DFT results

When TiPt3SSe7 (Pm) (at 4 GPa) is calculated with PBE+D3(BJ), the V/N is 18.8 A^3/atom. When tetragonal In2AlP2Sb (I-4m2, tetragonal) ((001) plane strained biaxially by +1.5%) is calculated with r2SCAN meta-GGA, the V/N is 26.9 A^3/atom. We ran MACE-MPA-0 (machine-learned potential) on cubic Sn3SiC4 (P-43m, cubic) (ordered variant in P-43m) and found that its V/N is 14.8 A^3/atom. When hexagonal SiGe3 (P-6m2, hexagonal) is calculated with GFN1-xTB (tight binding), the V/N is 23.7 A^3/atom. When 4H-SiC (P63mc) (-3% biaxial strain in the (0001) plane) is calculated with MEAM (force field), the V/N is 9.9 A^3/atom. Experiment gives unstrained SiC (R3m) a volume of 10.33 Å³/atom (diffraction). We ran PET-MAD-S 1.6 (machine-learned potential) on hexagonal close-packed aluminum (initial structure: hcp) and found that its V/N is 16.0 A^3/atom. Measurements on Al (Fm-3m) find a volume of 16.41 Å³/atom (diffraction). When trigonal tantalum molybdenum nitride (TaMo7N8) (P3m1, trigonal) is calculated with PET-OMat-S (machine-learned potential), the V/N is 10.2 A^3/atom. We ran SevenNet-0 (machine-learned potential) on Hf2ZrTaO8 (Pmm2) and found that its V/N is 11.2 A^3/atom.